Simulation summary

crystal	symmetry	case	theory	cell volume per atom [A^3/atom]	measured
AlBN2	P3m1, no. 156	-	PBE	8.3	-
Al7As2N2P3	Imm2, no. 44	-	PBEsol	17.5	-
ordered W0.75Mo0.25O3	Amm2, no. 38	-	PET-MAD-S 1.6 (machine-learned potential)	14.0	-
ordered In0.6Ga0.2Al0.2As	R3m, no. 160	-	LDA	25.7	-
Li2GaAlO4	P2/m	at 7.5 GPa	PET-OMAD-S (machine-learned potential)	8.0	-
ordered In0.75Al0.25N	P3m1, no. 156	-	r2SCAN+rVV10	14.2	-
B2Co2La	I4/mmm, no. 139	-	PET-OMat-S (machine-learned potential)	13.2	-
Se3Zr	P21/m, no. 11	-	GFN1-xTB (tight binding)	22.0	volume 23.89 Å³/atom (diffraction)
DyFe6Sn6	Cmcm	-	PBE	17.5	DyFe6Sn6 (Cmmm): volume 17.04 Å³/atom (diffraction)
Sn2S3Se	Imm2	-1.2% uniaxial strain along [100]	PBEsol	23.7	-
Nb4Ru8TaTi3	P4mm, no. 99	-	r²SCAN	15.3	-
Al2GaSb3	P3m1, no. 156	-	PBEsol+D3(BJ)	28.0	-